* In2Na2GeSe6 [Cc]: HSE06 calculated band gap 2.39 eV [measured: optical gap 2.47 eV (at an unstated temperature)]
* Sc2TeS2 [P-3m1]: r²SCAN+rVV10 lattice thermal conductivity along a at 300 K by the Boltzmann equation in r2SCAN 8.12 W/(m K), lattice thermal conductivity along b at 300 K by the Boltzmann equation in r2SCAN 8.12 W/(m K), lattice thermal conductivity along c at 300 K by the Boltzmann equation in r2SCAN 1.76 W/(m K), free path beyond which half of the heat is carried at 300 K by the Boltzmann equation in r2SCAN 29.0 nm, mean lattice thermal conductivity with one isotope of each element at 300 K by the Boltzmann equation in r2SCAN 6.09 W/(m K), share of the heat-carrying phonons' scattering that is by four-phonon collisions at 300 K by the Boltzmann equation in r2SCAN 10.0 %
* WTi3 [P21/m]: r2SCAN bulk modulus 137 GPa
* InY3O6 [R-3]: first-order quasi-harmonic phonons in HSE06 (with r²SCAN's k-mesh correction) volume at 300 K with vibrations by HSE06 14.53 Å³ per atom, share of the positive part of the expansion at 300 K that modes with a negative Grüneisen parameter cancel, by HSE06 2 %
* Hf6PtAl2 [P-62m], (21-31) surface: r2SCAN surface energy 2.11 J/m2
* Ru6ScP4 [P-6m2]: r2SCAN volume 13.6 Å³/atom
* Sn2Te3 [P-3m1], (0001) surface: r²SCAN+rVV10 surface energy 0.19 J/m2
* Zn5OS4 [I-4m2]: r2SCAN bulk modulus 88 GPa